Calculated properties

Calculations on AuGa2 (space group Fm-3m) with GGA-PBEsol yield an elastic constant C44 of 26.04 GPa, a Drude plasma energy (mean over directions) of 7.635 eV, a resistivity times mean free path, ρλ (mean over directions) of 10.25 10⁻¹⁶ Ω m², a Poisson's ratio (Hill average) of 0.399, a longitudinal speed of sound in a polycrystal of 3.356 km/s and a transverse speed of sound in a polycrystal of 1.374 km/s.
With PET-OMat-S (machine-learned potential), we obtain for MgZn₂S₂Se (space group I-4m2, tetragonal) an elastic constant C44 of 34.83 GPa, a Poisson's ratio (Hill average) of 0.309, a longitudinal speed of sound in a polycrystal of 5.044 km/s, a transverse speed of sound in a polycrystal of 2.652 km/s and an elastic Debye temperature of 313.7 K.
With DFT-LDA, we obtain for wurtzite mercury telluride (lattice fixed to that of CdTe) an elastic constant C44 of 11.53 GPa, a Poisson's ratio (Hill average) of 0.376, a longitudinal speed of sound in a polycrystal of 2.913 km/s, a transverse speed of sound in a polycrystal of 1.297 km/s and an elastic Debye temperature of 135.6 K. Experimentally, unstrained HgTe (F-43m) has a Poisson's ratio of 0.35 (290 K, Hill average from single-crystal stiffnesses), a longitudinal speed of sound of 2.76 km/s (298 K) and a Debye temperature of 142.8 K (from elastic constants, limit T to 0 K).
Calculations on NaCl-type lanthanum monotelluride with r2SCAN meta-GGA yield an elastic constant C44 of 9.54 GPa, a Drude plasma energy (mean over directions) of 4.949 eV, a resistivity times mean free path, ρλ (mean over directions) of 14.21 10⁻¹⁶ Ω m² and a Poisson's ratio (Hill average) of 0.324.
With GGA-PBEsol, we obtain for MgNi2Sn (space group Fm-3m) an elastic constant C44 of 88.70 GPa, a Poisson's ratio (Hill average) of 0.318, a longitudinal speed of sound in a polycrystal of 5.134 km/s, a transverse speed of sound in a polycrystal of 2.652 km/s and an elastic Debye temperature of 365.6 K.
With GGA-PBEsol, we obtain for cadmium telluride an elastic constant C44 of 19.70 GPa, a Poisson's ratio (Hill average) of 0.349, a longitudinal speed of sound in a polycrystal of 3.232 km/s, a transverse speed of sound in a polycrystal of 1.558 km/s and an elastic Debye temperature of 160.4 K. As measured, it has a C44 of 19.94 GPa (zincblende, 298 K), a Poisson's ratio of 0.41 (zincblende), a longitudinal speed of sound of 3.4 km/s (zincblende, 300 K), a transverse speed of sound of 1.7 km/s (zincblende, 300 K) and a Debye temperature of 160 K (cubic).
Calculations on TiCu₂Ga (space group Fm-3m, cubic) with DFT-LDA yield an elastic constant C44 of 106.7 GPa and a Poisson's ratio (Hill average) of 0.354.
With DFT-LDA, we obtain for ordered Hg₀.₅Zn₀.₅S₀.₅Se₀.₅ (space group P3m1, trigonal) an elastic constant C44 of 19.22 GPa, a Poisson's ratio (Hill average) of 0.352, a longitudinal speed of sound in a polycrystal of 3.699 km/s, a transverse speed of sound in a polycrystal of 1.766 km/s and an elastic Debye temperature of 208.3 K.
With PET-OMAD-S (machine-learned potential), we obtain for scheelite calcium tungstate an elastic constant C44 of 28.54 GPa, a Poisson's ratio (Hill average) of 0.345, a longitudinal speed of sound in a polycrystal of 4.381 km/s, a transverse speed of sound in a polycrystal of 2.133 km/s and an elastic Debye temperature of 305.0 K. In the lab, CaWO4 (I41/a) shows a C44 of 33.7 GPa (scheelite, single crystal, 298 K), a Poisson's ratio of 0.29, a longitudinal speed of sound of 4.616 km/s (tetragonal, 293 K, Hill average of single-crystal elastic constants), a transverse speed of sound of 2.466 km/s (tetragonal, 293 K, Hill average of measured adiabatic single-crystal elastic constants) and a Debye temperature of 349.5 K (tetragonal, 293 K, from elastic constants, Hill average of single-crystal elastic constants).
With GGA-PBEsol, we obtain for TaWTiRu (space group F-43m, cubic) (lattice fixed to that of TaWMoRu) an elastic constant C44 of 70.35 GPa, a Drude plasma energy (mean over directions) of 5.352 eV, a resistivity times mean free path, ρλ (mean over directions) of 11.74 10⁻¹⁶ Ω m², a Poisson's ratio (Hill average) of 0.346, a longitudinal speed of sound in a polycrystal of 5.008 km/s and a transverse speed of sound in a polycrystal of 2.429 km/s.
With PET-OMAD-S (machine-learned potential), we obtain for Al₃NAs₂ (space group I-4m2, tetragonal) an elastic constant C44 of 58.85 GPa, a Poisson's ratio (Hill average) of 0.283, a Vickers hardness (empirical estimate) of 7.019 GPa, a longitudinal speed of sound in a polycrystal of 6.339 km/s, a transverse speed of sound in a polycrystal of 3.489 km/s and an elastic Debye temperature of 443.9 K.
Calculations on MgCu₂ (space group P6/mmm, hexagonal) (lattice fixed to that of LaCu₂) with PET-OMat-S (machine-learned potential) yield an elastic constant C44 of 8.54 GPa, a Poisson's ratio (Hill average) of 0.312, a longitudinal speed of sound in a polycrystal of 2.703 km/s, a transverse speed of sound in a polycrystal of 1.412 km/s and an elastic Debye temperature of 171.3 K. Experiment gives unstrained MgCu2 (C15, Fd-3m) a Debye temperature of 332 K.
With PET-OMAD-S (machine-learned potential), we obtain for NbSiC₂ (space group P-4m2, tetragonal) an elastic constant C44 of 59.97 GPa, a Poisson's ratio (Hill average) of 0.352, a longitudinal speed of sound in a polycrystal of 7.593 km/s, a transverse speed of sound in a polycrystal of 3.627 km/s and an elastic Debye temperature of 528.1 K.
With GGA-PBEsol, we obtain for indium nitride (+1.2% (0001) biaxial strain) an elastic constant C44 of 50.27 GPa, an energy relative to the unstrained cell of 3.128 meV/atom, a mean in-plane stress, positive in tension of 2.921 GPa, a Poisson's ratio (Hill average) of 0.312, a longitudinal speed of sound in a polycrystal of 5.396 km/s and a transverse speed of sound in a polycrystal of 2.818 km/s. Experimentally, InN (P63mc) has a C44 of 55 GPa (film, grazing-incidence inelastic x-ray scattering).
Calculations on hcp silver with PET-OMAD-S (machine-learned potential) yield an elastic constant C44 of 35.34 GPa, a Poisson's ratio (Hill average) of 0.341, a longitudinal speed of sound in a polycrystal of 3.966 km/s, a transverse speed of sound in a polycrystal of 1.949 km/s and an elastic Debye temperature of 255.2 K. When Ag (Fm-3m) is measured, the Poisson's ratio is 0.379 (298 K), the transverse speed of sound is 1590 m/s, or 1.59 km/s (from measured elastic properties) and the Debye temperature is 226 K. When Ag (fcc) is measured, the longitudinal speed of sound is 3650 m/s, or 3.65 km/s (mode not stated in source).
Calculations on ε-TiH2 (space group I4/mmm) (at 6 GPa) with PET-OMAD-S (machine-learned potential) yield an elastic constant C44 of 28.69 GPa, a Poisson's ratio (Hill average) of 0.431, a longitudinal speed of sound in a polycrystal of 7.016 km/s, a transverse speed of sound in a polycrystal of 2.436 km/s and an elastic Debye temperature of 437.5 K.
With PET-OMat-S (machine-learned potential), we obtain for HfZrCSi (space group P4/mmm) an elastic constant C44 of 42.41 GPa, a Poisson's ratio (Hill average) of 0.304, a longitudinal speed of sound in a polycrystal of 5.491 km/s, a transverse speed of sound in a polycrystal of 2.914 km/s and an elastic Debye temperature of 383.7 K.
Calculations on ordered Sc₀.₅Ga₀.₅N (space group P3m1, trigonal) with PET-OMAD-S (machine-learned potential) yield an elastic constant C44 of 54.94 GPa, a Poisson's ratio (Hill average) of 0.329, a longitudinal speed of sound in a polycrystal of 7.110 km/s, a transverse speed of sound in a polycrystal of 3.587 km/s and an elastic Debye temperature of 512.3 K.
Calculations on AlH3 (space group R-3c) with PET-OMAD-S (machine-learned potential) yield an elastic constant C44 of 14.87 GPa, a Poisson's ratio (Hill average) of 0.237, a longitudinal speed of sound in a polycrystal of 6.392 km/s, a transverse speed of sound in a polycrystal of 3.755 km/s and an elastic Debye temperature of 618.5 K.
With PET-OMAD-S (machine-learned potential), we obtain for MgZnSSe (space group R3m) an elastic constant C44 of 17.37 GPa, a Poisson's ratio (Hill average) of 0.333, a longitudinal speed of sound in a polycrystal of 4.815 km/s, a transverse speed of sound in a polycrystal of 2.407 km/s and an elastic Debye temperature of 285.1 K.
With PET-OMAD-S (machine-learned potential), we obtain for calcium metatantalate (space group P-31m, trigonal) an elastic constant C44 of 43.48 GPa, a Poisson's ratio (Hill average) of 0.295, a longitudinal speed of sound in a polycrystal of 5.051 km/s, a transverse speed of sound in a polycrystal of 2.725 km/s and an elastic Debye temperature of 383.5 K.
Calculations on AgCuSn (space group F-43m) with GGA-PBEsol yield an elastic constant C44 of 24.77 GPa, a Drude plasma energy (mean over directions) of 8.316 eV, a resistivity times mean free path, ρλ (mean over directions) of 8.457 10⁻¹⁶ Ω m², a Poisson's ratio (Hill average) of 0.384, a longitudinal speed of sound in a polycrystal of 3.809 km/s and a transverse speed of sound in a polycrystal of 1.655 km/s.
With PET-OMat-S (machine-learned potential), we obtain for Ta₂NbCN₂ (space group P3m1, trigonal) an elastic constant C44 of 167.6 GPa, a Poisson's ratio (Hill average) of 0.245, a longitudinal speed of sound in a polycrystal of 6.813 km/s, a transverse speed of sound in a polycrystal of 3.961 km/s and an elastic Debye temperature of 585.0 K.
With PET-MAD-S 1.6 (machine-learned potential), we obtain for TiNb₂CN₂ (space group I4/mmm, tetragonal) an elastic constant C44 of 100.1 GPa, a Poisson's ratio (Hill average) of 0.279, a longitudinal speed of sound in a polycrystal of 7.641 km/s, a transverse speed of sound in a polycrystal of 4.232 km/s and an elastic Debye temperature of 637.3 K.